{"formula": "hexagonal La2Ni2I", "sg": "P-6m2", "xc": "GGA-PBEsol", "ΔHf [eV per atom]": -0.8}
{"formula": "tetragonal GaSb", "sg": "P4/mmm", "xc": "r²SCAN", "average DOS within approximately ±0.2 eV of the Fermi level [states/eV per atom]": 0.444, "⟨vF⟩ [10⁵ m/s]": 10.74}
{"formula": "rhombohedral K3Au3Sb2", "sg": "R-3m", "xc": "PET-OMat-S (machine-learned potential)", "remark": "without LO-TO splitting", "highest phonon wavenumber at q = 0 (without LO–TO splitting) [1/cm]": 181}
{"formula": "ZrTa3Nb4N8", "sg": "P3m1", "case": "at 3 GPa", "xc": "MS2", "average DOS within approximately ±0.4 eV of the Fermi level [states/eV per atom]": 0.221}
{"formula": "hexagonal K3Sb", "xc": "PET-OMAD-S (machine-learned potential)", "isotropic shear modulus μ (Hill approximation) [GPa]": 6.46, "VRH-averaged elastic modulus E [GPa]": 16.50, "elastic stiffness constant C11 [GPa]": 23.84, "elastic stiffness constant C12 [GPa]": 10.70, "elastic stiffness constant C13 [GPa]": 3.74, "elastic stiffness constant C33 [GPa]": 27.23}
{"formula": "monoclinic Co4CrSbO8", "sg": "C2/m", "xc": "r²SCAN", "magnetic moment [μB/atom]": 0.2}
{"formula": "trigonal ordered PbGe0.75Sn0.25", "sg": "P3m1", "xc": "GGA-PBEsol", "cell volume per atom [A^3/atom]": 33}
{"formula": "delta-GaSe", "sg": "P63mc", "case": "+4.5% biaxial strain in the (0001) plane, other dimensions held", "xc": "PBE+D3(BJ)", "remark": "doubtful: the gap is so narrow that the bands may be crossed or inverted", "calculated band gap [eV]": 0.1, "experimental value": "GaSe (P63mc): band gap 2.3 eV (film, 3 layers, 77 K, scanning tunnelling spectroscopy)"}